Ag₂Se₃Sn in Imm2 by TPSS → theoretical band gap 0.0 eV; vs experiment: Ag2Se3Sn (phase not stated): band gap 0.84 eV (77 K, photoelectric gap, photoconductivity)
Al₃As₃GaP in Pmm2 by DFT-PBEsol → theoretical band gap 1.2 eV
SrLi2GeS2Se2 in C2 by DFT-HSE06 → theoretical band gap 2.6 eV
Mg₃N₂ in P6₃/mmc by DFT-HSE06 → theoretical band gap 2.5 eV; vs experiment: Mg3N2 (Ia-3): band gap 2.8 eV
AlB₂GaN₄ in Amm2 by DD-r2SCANH → theoretical band gap 5.1 eV
Al₅AsSb₄ in I-4, at 1 gigapascals by GW (G0W0 from HSE06) → theoretical band gap 1.9 eV
CGa₃N₃Si in Pm by mBEEF → theoretical band gap 3.0 eV
Co₂P₂Zr in P-3m1, at 1.5 gigapascals by DFT-r2SCAN → theoretical band gap 0.0 eV
As₄BiO₁₆Sc₃ in P2 by evGW@r2SCAN → theoretical band gap 6.3 eV
BeMgSe₂ in P-4m2 by DFT-HSE06 → theoretical band gap 3.7 eV
SrPdF6 in Fm-3m, on the lattice of CaPdF6 by DFT-PBEsol → theoretical band gap 2.3 eV
Au₆Rb₂SSe₃ in Cm by RS-DDH → theoretical band gap 2.0 eV
orthorhombic CuGeO₃, +0.5% (001) biaxial strain by HSE06+D3(BJ) (remark: not the ground state) → theoretical band gap 3.4 eV; vs experiment: unstrained CuGeO3 (orthorhombic chain germanate, Pmma): band gap 3.5 eV (optical absorption)
C₆Nb₅Ta in P-6 by DFT-r2SCAN → theoretical band gap 0.0 eV
Fe2AlSi in P4/mmm by PBEsol+DMFT → theoretical band gap 0.0 eV
Br₆CdCsSc in P312, in the CsScCdCl₆ lattice by DD-r2SCANH → theoretical band gap 5.9 eV